ordered Al0.25Ga0.75P (space group Amm2, orthorhombic); GFN1-xTB (tight binding); volume 23.3 Å³ per atom
intermetallic SrNiCuZn (space group R3m, rhombohedral); MACE-MPA-0 (machine-learned potential); volume 20.8 Å³ per atom
ZnPdCuSn (space group I-4m2); LDA; volume 14.6 Å³ per atom
CaHfN2 (calcium hafnium nitride) (space group R-3m, rhombohedral); r²SCAN; volume 13.0 Å³ per atom
RbLiO (rubidium lithium oxide) (space group P4/nmm, tetragonal); PBEsol (remark: doubtful); volume 16.7 Å³ per atom [lab value: RbLiO (Pnma): volume 17.11 Å³/atom (diffraction)]
ordered Cd0.2Zn0.8S0.8Se0.2 (space group R3m, rhombohedral); PBEsol; volume 20.8 Å³ per atom
ordered Hf0.5Zr0.5CrMo (space group Imm2, orthorhombic); PET-OMat-S (machine-learned potential); volume 16.6 Å³ per atom
In2GaAlN2P2 (space group Amm2); PBEsol; volume 17.4 Å³ per atom
In2AlBAs4 (space group Amm2); B1WC; volume 22.4 Å³ per atom
ordered Lu2P0.5As0.5Bi (space group P2/m, monoclinic); PBEsol; volume 24.6 Å³ per atom
KC2N2Br (space group C2/m, monoclinic); PBEsol; volume 24.4 Å³ per atom
KLiO (potassium lithium oxide) (space group I4/mmm, tetragonal); MACE-MPA-0 (machine-learned potential); volume 20.5 Å³ per atom